## Eu2 In1 Na1 S4 [No. 121]
r2SCAN+rVV10 results
volume: 22.2 Å³/atom

## Bi2 Mn4 Se7 [No. 160]
r2SCAN+rVV10 results
volume: 23.2 Å³/atom

## K6HgCl8 [Fm-3m]
r2SCAN+rVV10 results
volume: 31.5 Å³/atom

## NbS [Pnma]
PBE results
volume: 15.9 Å³/atom
observed: NbS (P-6m2): volume 15.55 Å³/atom (diffraction)

## ZrVCrAl [F-43m]
r2SCAN+rVV10 results
volume: 16.6 Å³/atom

## BaAl2O4 (barium monoaluminate) [No. 148]
r2SCAN results
volume: 17.7 Å³/atom
observed: BaAl2O4 (P6322): volume 14.88 Å³/atom (diffraction)

## α-cristobalite SiO2 [P41212]
r2SCAN results
volume: 14.3 Å³/atom
observed: volume 14.35 Å³/atom (diffraction)

## Co1 Ni5 [No. 189]
r2SCAN results
volume: 10.5 Å³/atom

## As1 Cu1 Fe1 O5 [No. 15]
r2SCAN results
volume: 11.8 Å³/atom

## wurtzite-derived Zn2SbN3 [Cmc21]
r2SCAN results
volume: 12.9 Å³/atom

## Nb1 O6 V3 [No. 155]
r2SCAN+U results
volume: 10.8 Å³/atom

## Ca2 Fe1 Nb1 O6 [No. 14]
r2SCAN+U results
volume: 11.8 Å³/atom

## Al1 Ga1 Na2 S4 [No. 7]
PBE results
volume: 23.8 Å³/atom

## anti-CdCl2-type Cs2O [R-3m]
r2SCAN+rVV10 results
volume: 31.9 Å³/atom
observed: volume 33.10 Å³/atom (diffraction)

## K2 La1 Np1 O6 [No. 87]
HSE06 results
volume: 16.6 Å³/atom

## Cu1 S2 Y1 [No. 166]
r2SCAN+rVV10 results
volume: 18.8 Å³/atom
observed: Cu1 S2 Y1 (Pnma): volume 21.06 Å³/atom (diffraction)